Computed values

Crystal & Symmetry & System & Method & Remark & Result & experiment \\
\hline
K$_5$CuSb$_2$ & R$\bar{3}$m & Ni substituting for Cu (NiCu), on 1 of 4 sublattice sites & r2SCAN & doubtful: the run may have ended in a false, metastable or unconverged electronic or spin state & calculated largest eigenvalue gap in the neighborhood of the Fermi level 0.604 eV; calculated energy separation between the highest filled and lowest empty states 0.000 eV & - \\
ordered GaP$_{0.4}$As$_{0.4}$Sb$_{0.2}$ & C2 & Si substituting for Ga (SiGa) (next to 2 As and 2 P), on 1 of 15 sublattice sites & rMS-RPBEl & - & calculated largest eigenvalue gap in the neighborhood of the Fermi level 0.994 eV; calculated energy separation between the highest filled and lowest empty states 0.000 eV & - \\
B$_3$P$_2$Sb & Imm2 & Ge substituting for B (GeB) (next to 3 P and 1 Sb), on 1 of 27 sublattice sites & HSE06 & - & calculated largest eigenvalue gap in the neighborhood of the Fermi level 1.046 eV; calculated energy separation between the highest filled and lowest empty states 0.000 eV & - \\
ordered In$_{0.25}$Ga$_{0.75}$P$_{0.25}$Sb$_{0.75}$ & Amm2 & - & HSE06 & - & calculated largest eigenvalue gap in the neighborhood of the Fermi level 0.595 eV; calculated energy separation between the highest filled and lowest empty states 0.595 eV & - \\
Cd$_6$ZnSe$_3$Te$_4$ & P1 & neutral Se-on-Te antisite defect (SeTe) (site 2 of 4), 28-site supercell & r2SCAN & - & calculated largest eigenvalue gap in the neighborhood of the Fermi level 0.932 eV; calculated energy separation between the highest filled and lowest empty states 0.932 eV & - \\
cinnabar-type CdTe & - & - & B1WC & - & calculated largest eigenvalue gap in the neighborhood of the Fermi level 0.796 eV; calculated energy separation between the highest filled and lowest empty states 0.796 eV & CdTe (F-43m): band gap 1.49 eV (300 K) \\
stannite Cu$_2$CdSnSe$_4$ & I$\bar{4}$2m & - & HSE06 & doubtful & calculated largest eigenvalue gap in the neighborhood of the Fermi level 0.633 eV & band gap 0.89 eV (tetragonal) \\
Mg$_2$ZnS$_3$ & Cc & - & DD-PBE0 & - & calculated largest eigenvalue gap in the neighborhood of the Fermi level 4.651 eV; calculated energy separation between the highest filled and lowest empty states 4.651 eV & - \\
Bi$_3$InSe$_6$ & Cm & Si substituting for Bi (SiBi) (site 1 of 3), on 1 of 9 sublattice sites & r2SCAN+D3(BJ) & - & calculated largest eigenvalue gap in the neighborhood of the Fermi level 0.332 eV; calculated energy separation between the highest filled and lowest empty states 0.332 eV & Bi1.5In0.5Se3 (alloy, R-3m): band gap 0.6 eV (film, optical) \\
Li$_2$MgCl$_4$ & Cmmm & - & HSE06 & - & calculated largest eigenvalue gap in the neighborhood of the Fermi level 7.351 eV; calculated energy separation between the highest filled and lowest empty states 7.351 eV & - \\
ordered Cd$_{0.625}$Hg$_{0.375}$Se$_{0.5}$Te$_{0.5}$ & Pm & As substituting for Te (AsTe) (site 1 of 4), on 1 of 8 sublattice sites & HSE06 & - & calculated largest eigenvalue gap in the neighborhood of the Fermi level 0.364 eV; calculated energy separation between the highest filled and lowest empty states 0.000 eV & - \\
SbGaSe$_2$Te & - & sheet & TASK & - & calculated largest eigenvalue gap in the neighborhood of the Fermi level 1.179 eV; calculated energy separation between the highest filled and lowest empty states 1.179 eV & - \\